Task: estimate the DFT (PBEsol) result for Cs2PbZn2Se4 [C2/m].
Answer: calculated minimum direct energy gap 1.569 eV

Q: What does DFT (PBEsol) give for Cs2ThAu2Te4 [C2/m] (remark: doubtful)?
A: The calculated minimum direct energy gap is 0.878 eV.

Q: What does DD-RSH-CAM give for KLiPdCl6 [P312]?
A: The calculated minimum direct energy gap is 4.332 eV.

Task: estimate the DFT (PBEsol) result for RbAgH2I4 [I222].
Answer: calculated minimum direct energy gap 2.976 eV

Task: estimate the DD-RSH-CAM result for C2Cl4S2 [P21/c] (at 3 GPa).
Answer: calculated minimum direct energy gap 5.269 eV

Task: estimate the DFT (PBEsol) result for KNbO3 [R-3].
Answer: calculated minimum direct energy gap 4.037 eV

Task: estimate the HSE06 hybrid DFT result for AlPSSe3 [P1].
Answer: calculated minimum direct energy gap 2.754 eV

Q: What does RS-DDH give for AgAlSe2 [P-4m2] (+1.5% biaxial strain in the (001) plane, other dimensions held)?
A: The calculated minimum direct energy gap is 1.656 eV.
Experimentally, unstrained AgAlSe2 (chalcopyrite, I-42d) has a band gap of 2.55 eV.

Task: estimate the LDA+SOC result for MgZnSSe [P-4m2] (+2% biaxial strain in the (001) plane).
Answer: calculated minimum direct energy gap 1.742 eV

Task: estimate the PBE0 result for SiC [Imm2].
Answer: calculated minimum direct energy gap 3.267 eV
Experimentally, SiC (3C, F-43m) has a smallest direct gap of 5.8 eV (X5v-X1c critical point transition, assigned with band calculation, reflectivity).

Q: What does BLYP give for Cs2PtI6 [Fm-3m]?
A: The calculated minimum direct energy gap is 0.506 eV.
In the lab, it shows an optical gap of 1.3 eV (powder, UV-vis-NIR with integrating sphere).

Q: What does DFT-LDA give for CsAgPo [P4/nmm] (+3% biaxial strain in the (001) plane)?
A: The calculated minimum direct energy gap is 0.376 eV.

Q: What does HSE06 hybrid DFT give for Pb3ZnSe2Te2 [R-3m] (on the lattice of Pb3CdSe2Te2)?
A: The calculated minimum direct energy gap is 0.884 eV.

Q: What does r2SCAN meta-GGA give for Ga2SeTe2 [Imm2] (at 8 GPa)?
A: The calculated minimum direct energy gap is 0.999 eV.
As measured, Ga2SeTe2 (defect zincblende, vacancies without long-range order, F-43m) at ambient pressure has a band gap of 1.27 eV (optical transmission and reflectance).

Task: estimate the HSE06 hybrid DFT result for chalcopyrite ZnGeN2.
Answer: calculated minimum direct energy gap 3.018 eV, directionally averaged hole effective mass (harmonic mean) 0.498 m0, G_VRH 105.2 GPa, Young's modulus (Voigt–Reuss–Hill average) 265.8 GPa, C11 273.6 GPa and C12 136.9 GPa
Experiment gives ZnGeN2 (Pna21) a band gap of 3.2 eV.

Task: estimate the DFT-LDA result for Ba2Nb2O7 [C2/m] (+3% uniaxial strain along [010]).
Answer: calculated minimum direct energy gap 4.240 eV

Task: estimate the HSE06 hybrid DFT result for SrIn2O4 [P21/m].
Answer: calculated minimum direct energy gap 3.708 eV
As measured, SrIn2O4 (orthorhombic, Pnma) has a band gap of 3.67 eV (powder, diffuse reflectance).

Task: estimate the DD-RSH-CAM result for MgZrTeO6 [P312] (+1% biaxial strain in the (11-20) plane).
Answer: calculated minimum direct energy gap 5.995 eV

Task: estimate the r²SCAN+D3(BJ) result for S [P3221].
Answer: calculated minimum direct energy gap 2.342 eV

Task: estimate the B3LYP result for Ag2CdGeS4 [I-42m] (+2% uniaxial strain along [100]).
Answer: calculated minimum direct energy gap 1.881 eV
Measurements on unstrained Ag2CdGeS4 (Pna21) find a band gap of 2.32 eV (UV/vis/NIR diffuse reflectance).

Task: estimate the optB86b-vdW result for Cs2Cd2SSe2 [C2/m].
Answer: calculated minimum direct energy gap 1.289 eV

Q: What does HSE06 hybrid DFT give for BaZn2O3 [Immm]?
A: The calculated minimum direct energy gap is 3.633 eV.

Task: estimate the r²SCAN+D3(BJ) result for Y2InSbTe6 [Cm] (on the lattice of Bi2InSbTe6).
Answer: calculated minimum direct energy gap 0.969 eV

Q: What does GW (G0W0 from PBEsol) give for In2GaAl3P6 [P31m]?
A: The calculated minimum direct energy gap is 2.366 eV.